Mg2TiSiN4 (space group Pmn21) / DFT-HSE06 / cell volume per atom: 11 Å³/atom
Pu2Co intermetallic (space group P-62m) / PET-OMat-S (machine-learned potential) (remark: doubtful: it relaxed to a cell whose proportions differ from the given one's by over 8%) / cell volume per atom: 20 Å³/atom
Ag3Sn intermetallic (space group P63/mmc) / DFT-r2SCAN / cell volume per atom: 19 Å³/atom; vs measured: Ag3Sn (Pmmn): volume = 18.49 Å³/atom (diffraction)
magnesium cadmium sulfide MgCdS2 (space group P-4m2) / DFT-r2SCAN / cell volume per atom: 24 Å³/atom